DFT results

Ba₃SrN₄Cl₂ (space group #1) by LDA -> formation energy per atom -1.7 eV atom⁻¹
In3AlP4 (space group Pm) by GW (G₀W₀@HSE06) -> calculated bandgap 2.2 eV; vs measured: In3AlP4 (alloy, P63mc): band gap 2.05 eV (nanostructure, 300 K, cathodoluminescence)
Mg2V2O7 (space group C2/m), -1% biaxial strain in the (100) plane by GGA-PBEsol -> static dielectric constant κ 64; vs measured: unstrained Mg2V2O7 (P-1): static permittivity 10.5 (polycrystal, microwave dielectric measurement)
intermetallic MgScPdSn (space group #216) by SOGGA11 -> average DOS within approximately ±0.2 eV of the Fermi level 0.414 states/eV per atom, intraband plasma frequency ω_p (isotropic average) 4.673 eV, direction-averaged resistivity scaling figure of merit (ρ_0λ) 15.38 10⁻¹⁶ Ω m²
Ta3W2Mo (space group P2/m) by WC -> average DOS within approximately ±0.2 eV of the Fermi level 0.716 states/eV per atom
gamma-Mg₂GeO₄, +3.6% uniaxial strain along [001] by HSE06+BSE -> n_BSE(589 nm) 1.854; vs measured: unstrained Mg2GeO4 (spinel, Fd-3m): refractive index 1.768 (at 589 nm)
Cs2RbBr3 (space group P-3m1) by GGA-PBEsol -> bulk modulus B 13 GPa
Cd₃Hg₃Se₂S₄ (space group #8) by OFR2 -> calculated bandgap 0.2 eV